{"compound": "SrNiF6", "space_group": "R-3m", "measured": "volume = 12.02 Å³/atom (diffraction)", "method": "DFT-r2SCAN", "volume [Å³ per atom]": 12.1}